First-principles data

At the HISS level, Cd$_{5}$MgS$_{2}$Te$_{4}$ (space group #156) shows a computed direct gap E$_{g}$,dir of 1.428 eV, a direction-averaged hole mass m$_{h}$ (harmonic mean) of 0.352 mₑ, a VRH shear modulus G of 16.15 GPa, a VRH Young's modulus of 43.45 GPa, an elastic constant C$_{11}$ of 68.37 GPa and an elastic constant C$_{12}$ of 37.16 GPa.
According to r2SCAN meta-GGA, Lu$_{3}$O$_{4}$Br (space group #123) has a computed direct gap E$_{g}$,dir of 2.026 eV.
According to DFT (PBEsol), ordered Mg$_{0.5}$Zn$_{0.5}$O (space group #160) (ε$_{biax}$ = -1% in the (0001) plane) has a computed direct gap E$_{g}$,dir of 1.615 eV. As measured, Mg0.5Zn0.5O (alloy, P63mc) has a band gap of 4.5 eV (film).
According to GW (G0W0 from PBE), Al$_{2}$GaSb$_{3}$ (space group #156) (under 6 GPa) has a computed direct gap E$_{g}$,dir of 1.426 eV.
According to DFT-LDA, ordered CdIn$_{1.5}$Ga$_{0.5}$O$_{4}$ (space group #166) has a computed direct gap E$_{g}$,dir of 0.997 eV.
At the rev-vdW-DF2 level, Li2HgSiSe4 (space group I-42m) shows a computed direct gap E$_{g}$,dir of 1.207 eV.
According to HSE06+D3(BJ), ZnSbS3 (space group C2/m) (remark: doubtful: it relaxed to a cell whose proportions differ from the given one's by over 8%) has a computed direct gap E$_{g}$,dir of 1.374 eV and a direction-averaged hole mass m$_{h}$ (harmonic mean) of 0.585 mₑ.
At the BEEF-vdW level, CsRbSe (space group F-43m) shows a computed direct gap E$_{g}$,dir of 1.981 eV.